{"formula": "Li3PSe4", "sg": "Pmn21", "xc": "LDA", "hole eff. mass (directional harmonic avg.) [m0]": 1.118}
{"formula": "Ba3LaAg4 intermetallic", "sg": "P4/mmm, #123", "xc": "PET-OMat-S (machine-learned potential)", "E_form [eV/atom]": -0.24}
{"formula": "CaLa2Ni4Ga2", "sg": "C2/m", "xc": "r²SCAN", "V/N [Å3/atom]": 19.2}
{"formula": "TiAlS3 (titanium aluminum sulfide)", "sg": "Pnma, #62", "xc": "SevenNet-0 (machine-learned potential)", "E_form [eV/atom]": -1.06}
{"formula": "ordered SnCd3S3.5Se0.5", "sg": "P3m1, #156", "xc": "HSE06", "calculated VBM–CBM gap [eV]": 1.69}
{"formula": "Au2Pt7 intermetallic", "sg": "P-31m, #162", "xc": "HSE06", "V/N [Å3/atom]": 15.6}
{"formula": "Fe4ZnGa3 intermetallic", "sg": "R-3m, #166", "case": "-1.6% strain applied along the [1-100] axis", "xc": "HISS", "calculated VBM–CBM gap [eV]": 0.00}
{"formula": "CaMg2P2", "sg": "I4/mmm", "xc": "PBEsol", "remark": "without LO-TO splitting", "top zone-centre optical mode [cm^-1]": 362}
{"formula": "Ti2S3 (titanium sulfide)", "sg": "R-3, #148", "case": "+1.5% strain applied along the [11-20] axis", "xc": "GFN1-xTB (tight binding)", "remark": "doubtful: it relaxed to a cell whose proportions differ from the given one's by over 8%", "V/N [Å3/atom]": 17.9}
{"formula": "YNaPb2S4 (yttrium sodium lead sulfide)", "sg": "P2/m, #10", "xc": "SCAN+rVV10", "remark": "doubtful", "conduction-band effective mass [m0]": 0.69}
{"formula": "Mn2NiPd intermetallic", "sg": "P4/nmm, #129", "xc": "PBEsol", "remark": "not the ground state", "magnetization M [μ_B/atom]": 1.74}
{"formula": "Ba3Y4O9", "sg": "R3", "case": "+2% biaxial strain in the (10-10) plane", "experimental value": "unstrained Ba3Y4O9 (R3): band gap 5.59 eV (powder, diffuse reflectance)", "xc": "optB88-vdW", "calculated direct gap E_g,dir [eV]": 3.462}